First-principles data

MoCuAsS (R3m) was studied in HSE, where its calculated E_g equals 0.7 eV.

Within r2SCAN+rVV10, In2CrTe4 (P-3m1) is found to have a calculated E_g of 0.0 eV.

tetragonal CrSeI (I4_1md, no. 109) was studied in r2SCAN+rVV10, where its calculated E_g equals 0.7 eV.

Within r2SCAN+rVV10, triclinic BiY2O5 (P-1, no. 2) is found to have a calculated E_g of 1.4 eV.

Within r²SCAN, triclinic Ir2O3 (P-1, no. 2) is found to have a calculated E_g of 0.0 eV.

triclinic FeZnF5 (P-1, no. 2) was studied in r2SCAN+U, where its calculated E_g equals 3.1 eV.

Within r²SCAN, monoclinic Zn2Y2O5 (P2_1/c, no. 14) is found to have a calculated E_g of 1.9 eV.

Within HSE, triclinic Mn7Bi5O18 (P-1, no. 2) is found to have a calculated E_g of 1.9 eV.

Within r²SCAN, cubic Mn2KH6 (Fm-3m, no. 225) is found to have a calculated E_g of 0.0 eV.

Within r²SCAN, In3Ge2 (P21/m) is found to have a calculated E_g of 0.0 eV.

Zr2P4O11F6 (P21/m) was studied in HSE, where its calculated E_g equals 6.1 eV.

Within HSE, α-Li2O is found to have a calculated E_g of 6.7 eV. Experiment gives it a band gap of 8.0 eV.

Within HSE, tetragonal V2MnO4 (I4_1/amd, no. 141) is found to have a calculated E_g of 2.8 eV.

orthorhombic WSe3 (Immm, no. 71) was studied in r2SCAN+rVV10, where its calculated E_g equals 0.8 eV.

Within GW (G₀W₀@HSE06), tetragonal W2Cr3O15 (I-4, no. 82) (start: HSE06) is found to have a calculated E_g of 4.5 eV.

monoclinic MoNiRbO4F (C2/c, no. 15) was studied in r²SCAN, where its calculated E_g equals 2.5 eV.

Within HSE, Na2BaSiO4 (Pnma) is found to have a calculated E_g of 5.6 eV.

Within HSE, NaLiLu2(NO3)8 (P1) is found to have a calculated E_g of 5.4 eV.

Within HSE, orthorhombic Cs2AgO4N (Pca2_1, no. 29) is found to have a calculated E_g of 2.4 eV.

Within HSE, BaPbZr2O6 (Pmc21) is found to have a calculated E_g of 5.0 eV.

tetragonal FeLi3N2 (I-42d, no. 122) was studied in HSE, where its calculated E_g equals 3.1 eV.

hexagonal Ni3Ti2As4 (P6_3mc, no. 186) was studied in r2SCAN+rVV10, where its calculated E_g equals 0.0 eV.

monoclinic Pb3Se4 (P2_1, no. 4) was studied in r2SCAN+rVV10, where its calculated E_g equals 0.5 eV.

monoclinic IrSn2O6 (P2_1/c, no. 14) was studied in r2SCAN+rVV10, where its calculated E_g equals 0.2 eV.

cubic Hf2SiN4 (Fd-3m, no. 227) was studied in r²SCAN, where its calculated E_g equals 0.0 eV.

Within HSE, Be4Al4C5 (P-3m1) is found to have a calculated E_g of 1.9 eV.

Within r2SCAN+rVV10, tetragonal Bi3ScAs4 (P4/mmm, no. 123) is found to have a calculated E_g of 0.0 eV.

orthorhombic NiCo3Y6 (Pmn2_1, no. 31) was studied in r²SCAN, where its calculated E_g equals 0.0 eV.

Within HSE, YGa(BO3)2 (C2) is found to have a calculated E_g of 6.1 eV.

orthorhombic RuNiLiO4 (Imma, no. 74) was studied in r2SCAN+U, where its calculated E_g equals 0.0 eV.

monoclinic KBa2Be2BC6O18 (C2, no. 5) was studied in HSE, where its calculated E_g equals 7.1 eV.

Within HSE, monoclinic Al2MgSiN4 (Pc, no. 7) is found to have a calculated E_g of 5.5 eV.